We ran r²SCAN on WRu2 [Fd-3m] (constrained to the TaRu2 lattice) and found that its density of states within about 0.2 eV of the Fermi level is 1.316 states/eV per atom.

We ran r2SCAN+rVV10 on AgCuAl [C2/m] (biaxially strained by +3% in the (001) plane) and found that its density of states within about 0.2 eV of the Fermi level is 0.227 states/eV per atom.

We ran GGA-PBE on hcp Nb [P63/mmc] and found that its density of states within about 0.2 eV of the Fermi level is 1.410 states/eV per atom and its mean Fermi velocity is 4.701 10⁵ m/s.

We ran LDA on HfZrN2 [P4/nmm] (constrained to the HfTiN2 lattice) and found that its density of states within about 0.2 eV of the Fermi level is 0.276 states/eV per atom.

We ran GGA-PBE on MnCo7 [P4/mmm] (-1.2% biaxial strain in the (001) plane) and found that its density of states within about 0.2 eV of the Fermi level is 1.401 states/eV per atom, its spin polarisation near the Fermi level is -24.45 % and its largest spin moment on one atom is 1.722 μB.

We ran LDA on Ni5Al3 [Cmmm] (biaxially strained by -2% in the (001) plane) (remark: doubtful: the k-mesh, or the interpolation on it, may be too coarse) and found that its density of states within about 0.2 eV of the Fermi level is 0.465 states/eV per atom.

When Ni6ZnAlC2 [P4/mmm] is calculated with GGA-PBE, the density of states within about 0.2 eV of the Fermi level is 0.534 states/eV per atom.

We ran GGA-PBE on HfTi2TaSi4 [Pmmm] and found that its density of states within about 0.2 eV of the Fermi level is 0.580 states/eV per atom.

When HfZr2VN4 [Pmm2] (constrained to the HfZr2TiN4 lattice) is calculated with rSCAN, the density of states within about 0.2 eV of the Fermi level is 0.332 states/eV per atom, the spin polarisation near the Fermi level is 13.90 % and the largest spin moment on one atom is 2.015 μB.

When PtCoNi2Si4 [Pm] (constrained to the PtPdNi2Si4 lattice) is calculated with r²SCAN, the density of states within about 0.2 eV of the Fermi level is 0.296 states/eV per atom.

When HfNbN2 [P3m1] is calculated with LAK, the density of states within about 0.2 eV of the Fermi level is 0.623 states/eV per atom and the mean Fermi velocity is 2.943 10⁵ m/s.

When B2 CoGa [Pm-3m] (-4.5% biaxial strain in the (001) plane, other dimensions held) is calculated with LAK, the density of states within about 0.2 eV of the Fermi level is 0.488 states/eV per atom, the mean Fermi velocity is 2.895 10⁵ m/s, the energy relative to the unstrained cell is 67.03 meV/atom and the mean in-plane stress, positive in tension is -22.91 GPa.

When Ru2Co3Au3 [P4mm] (ε_[100] = +1%, uniaxial) is calculated with GGA-PBEsol, the density of states within about 0.2 eV of the Fermi level is 1.181 states/eV per atom, the spin polarisation near the Fermi level is -30.52 %, the largest spin moment on one atom is 1.753 μB, the energy relative to the unstrained cell is 0.416 meV/atom and the uniaxial stress, positive in tension is 1.131 GPa.

We ran GGA-PBEsol on RuCo4Cu [C2/m] and found that its density of states within about 0.2 eV of the Fermi level is 1.278 states/eV per atom, its spin polarisation near the Fermi level is -32.92 % and its largest spin moment on one atom is 1.518 μB.

We ran r2SCAN+rVV10 on rutile-type ruthenium(IV) oxide (biaxially strained by +1.2% in the (001) plane) and found that its density of states within about 0.2 eV of the Fermi level is 0.522 states/eV per atom.

When BiSbO2Te2 [Cmmm] (at 6 GPa) is calculated with r²SCAN, the density of states within about 0.2 eV of the Fermi level is 0.299 states/eV per atom.

We ran rev-vdW-DF2 on VMoSe2Te2 [P3m1] and found that its density of states within about 0.2 eV of the Fermi level is 0.298 states/eV per atom, its spin polarisation near the Fermi level is -36.00 % and its largest spin moment on one atom is 0.774 μB.

When LaHfCoAu [Amm2] is calculated with AM05, the density of states within about 0.2 eV of the Fermi level is 0.808 states/eV per atom and the mean Fermi velocity is 3.403 10⁵ m/s.

When Pt2Cu3Al5 [P4/mmm] (+1.5% biaxial strain in the (001) plane) is calculated with revPBE (remark: doubtful), the density of states within about 0.2 eV of the Fermi level is 0.322 states/eV per atom.

When WIrO6 [P4/mmm] (ε_[001] = +1.2%, uniaxial) is calculated with r²SCAN, the density of states within about 0.2 eV of the Fermi level is 0.397 states/eV per atom, the energy relative to the unstrained cell is 3.310 meV/atom and the uniaxial stress, positive in tension is 6.628 GPa.

When SnSSe [P63mc] is calculated with LDA, the density of states within about 0.2 eV of the Fermi level is 0.370 states/eV per atom.

We ran LDA on Zr4CN3 [Cmmm] (uniaxially strained by +2% along [001], zero transverse strain) and found that its density of states within about 0.2 eV of the Fermi level is 0.280 states/eV per atom, its energy relative to the unstrained cell is 6.995 meV/atom and its uniaxial stress, positive in tension is 9.438 GPa.

When copper [Fm-3m] is calculated with LDA, the density of states within about 0.2 eV of the Fermi level is 0.279 states/eV per atom, the mean Fermi velocity is 11.48 10⁵ m/s, the shear modulus (Hill average) is 71.25 GPa, the Young's modulus (Hill average) is 191.2 GPa, the elastic constant C11 is 247.9 GPa and the elastic constant C12 is 177.8 GPa. In the lab, it shows a shear modulus of 45 GPa (291 K), a Young's modulus of 120 GPa (fcc), a C11 of 168.4 GPa (single crystal, 300 K) and a C12 of 121.6 GPa (fcc, 300 K, resonant ultrasound spectroscopy).

When SnReSe4 [P2/m] is calculated with GGA-PBE (remark: doubtful: the run may have ended in a false, metastable or unconverged electronic or spin state), the density of states within about 0.2 eV of the Fermi level is 0.565 states/eV per atom, the spin polarisation near the Fermi level is 24.84 % and the largest spin moment on one atom is 1.058 μB.

When CaCuTiO4 [I4mm] (on the lattice of SrCuTiO4) is calculated with GGA-PBE, the density of states within about 0.2 eV of the Fermi level is 0.097 states/eV per atom.

We ran GGA-PBE on Tl3Mg [P6_3/mmc] (ε_[11-20] = +3%, uniaxial) and found that its density of states within about 0.2 eV of the Fermi level is 0.496 states/eV per atom, its energy relative to the unstrained cell is 0.122 meV/atom and its uniaxial stress, positive in tension is -0.034 GPa.

When MgPd6Au [P4/mmm] (under biaxial strain of +4.5% in the (110) plane, other dimensions fixed) is calculated with vdW-DF-C09, the density of states within about 0.2 eV of the Fermi level is 1.038 states/eV per atom.

When Ti4C3N [Pm-3m] is calculated with RPBE, the density of states within about 0.2 eV of the Fermi level is 0.230 states/eV per atom, the shear modulus (Hill average) is 186.0 GPa, the Young's modulus (Hill average) is 446.4 GPa, the elastic constant C11 is 503.4 GPa, the elastic constant C12 is 120.4 GPa and the elastic constant C44 is 182.4 GPa.

We ran GGA-PBE on Pt2Ni2GeSi3 [Pm] and found that its density of states within about 0.2 eV of the Fermi level is 0.275 states/eV per atom.

We ran GGA-PBE on Ti5NiBSi2 [Amm2] (biaxially strained by -1% in the (001) plane) and found that its density of states within about 0.2 eV of the Fermi level is 0.926 states/eV per atom.

We ran GGA-PBEsol on Co3Al5 [Pm] (biaxially strained by +2% in the (001) plane) and found that its density of states within about 0.2 eV of the Fermi level is 0.693 states/eV per atom, its energy relative to the unstrained cell is 9.215 meV/atom and its mean in-plane stress, positive in tension is 5.641 GPa.

When tetrapalladium sulfide [P-42_1c] is calculated with GGA-PBEsol, the density of states within about 0.2 eV of the Fermi level is 0.509 states/eV per atom.